[r²SCAN+rVV10] GdOBr (P4/nmm): mean electron effective mass = 3.70 m_e
[r²SCAN+U] CoBPO4(OH)2 (P3121): formation energy = -2.0 eV/atom
[r2SCAN] Yb2Pd2In (P4/mbm): volume = 22 Å³/atom
[r2SCAN] NaGdCr2O8 (I-4m2): net magnetic moment = 0.6 μB/atom
[r2SCAN] SrMg2N2 (P-3m1): mean electron effective mass = 0.39 m_e
[r2SCAN] orthorhombic MnSb2S4: electrons per atom (filled shells, Mn 3d) = 5.3, band centre from the valence band top (filled shells, Mn 3d) = -2.82 eV, electrons per atom (filled shells, Sb 5s) = 1.8, band centre from the valence band top (filled shells, Sb 5s) = -8.72 eV, electrons per atom (filled shells, Sb 5p) = 2.4, electrons per atom (filled shells, S 3p) = 4.7
[r²SCAN+rVV10] K3Ag2PbCl9 (P-3m1): resistivity times mean free path along worst axis = 64.7 ×10⁻¹⁶ Ω m²
[r²SCAN+U] BaTi2(P2O7)2 (C2/c): other spins edge below the valence band top = 2.51 eV, other spins edge above the conduction band bottom = 0.65 eV
[r²SCAN+rVV10] Rh3Te8 (R-3): field gradient Vzz (Rh) = -4.22 ×10²¹ V/m², field gradient's asymmetry (Rh) = 0.77
[r²SCAN+rVV10] Cs2SrH2F2 (I4/mmm): distance to the next valence band = 0.00 eV
[r²SCAN+U+rVV10] alpha-MoCl3 (C2/m): volume = 24 Å³/atom; vs experiment: volume = 22.22 Å³/atom (diffraction)
[r2SCAN] TlHP2O6 (P-1): mean electron effective mass = 1.00 m_e
[r2SCAN] Sm2Co5Ga2 (R-3m): bulk modulus = 116 GPa
[r2SCAN] Sc3ZnC (Pm-3m): electrons per atom (filled shells, Sc 3d) = 1.8, band centre from the Fermi level (filled shells, Sc 3d) = -1.57 eV, electrons per atom (filled shells, Zn 3d) = 9.9, band centre from the Fermi level (filled shells, Zn 3d) = -6.54 eV, electrons per atom (filled shells, C 2p) = 3.6, band centre from the Fermi level (filled shells, C 2p) = -2.37 eV
[r2SCAN] ScCrAl5 (P4/mmm): mean Bader basin volume (Sc) = 11.5 Å³, mean Bader basin volume (Cr) = 20.1 Å³, mean Bader basin volume (Al) = 18.0 Å³
[r2SCAN] Ca2Rh5InSi2 (P4/mbm): permittivity at 633 nm (ε1) = -3.7, permittivity at 633 nm (ε2) = 20
[r2SCAN] NaPr(SeO4)2 (P-1): formation energy = -1.7 eV/atom
[r²SCAN+rVV10] Rb3NaSe2 (Ibam): mean electron effective mass = 0.30 m_e
[r2SCAN] Sc3SiC (Cmcm): mean Bader charge (Sc) = 1.48 e, mean Bader charge (Si) = -2.12 e, mean Bader charge (C) = -2.33 e
[r2SCAN] Zr4IrAg (P4/mmm): nearest neighbours (Zr–Ir) = 2.85 Å, nearest neighbours (Zr–Ag) = 3.02 Å
[r2SCAN] Sc3Ta2C4 (C2/m): theoretical band gap = 0.0 eV
[r²SCAN+U] Sr3BiMn2Ti2O12 (C2/m): elastic constant (C11) = 311 GPa, elastic constant (C12) = 107 GPa, elastic constant (C13) = 107 GPa, elastic constant (C22) = 346 GPa, elastic constant (C23) = 109 GPa, elastic constant (C33) = 339 GPa
[r2SCAN] BaY2O4 (Fd-3m): gap slope with pressure = 30.1 meV/GPa, theoretical gap slope with log volume = -3.37 eV, theoretical least direct gap slope with log volume = -2.92 eV, hydrostatic bulk modulus = 112 GPa
[HSE06] CrF3 (R-3): theoretical band gap = 5.4 eV
[r²SCAN with spin–orbit coupling] Ti5TaFe6 (Cmmm): magnetic anisotropy constant = 0.087 MJ/m³, magnetic anisotropy energy = 0.0078 meV per magnetic atom, spin magnetisation = 0.09 T
[r²SCAN+U shifted to the HSE06 gap] MgTaV2O6 (P1): theoretical onset above band gap = 0.11 eV, onset of direct absorption at 10 per μm = 1.58 eV, direct absorption at 589 nm = 0.00 per μm, efficiency of an ideal solar cell 0.5 μm thick by direct absorption = 18.6 %
[r2SCAN] ScHf3Pt12 (P4/mmm): resistivity times mean free path along worst axis = 31.3 ×10⁻¹⁶ Ω m²
[r2SCAN] ScHf2Al6 (P6/mmm): formation energy = -0.4 eV/atom
[r²SCAN+rVV10] Pt3TeS8 (R-3m): electron density of states mass = 0.97 m_e, effective density of conduction states at 300 K = 2.4e+19 per cm³, distance to the next conduction band = 0.06 eV, hole mass = 3.0 m_e, hole density of states mass = 11 m_e, effective density of valence states at 300 K = 9.6e+20 per cm³
[r2SCAN] Mg2Ir (Cmcm): colour CIELAB (L*) = 79, colour CIELAB (a*) = -1, colour CIELAB (b*) = 8, colour CIELAB (C*) = 8
[r2SCAN] K2EuP4O12 (I-4): distance to the next valence band of its spin = 0.01 eV
[r²SCAN+rVV10] RbYSnCl6 (P312): electrons per atom (filled shells, Cl 3p) = 5.5, band centre from the valence band top (filled shells, Cl 3p) = -2.41 eV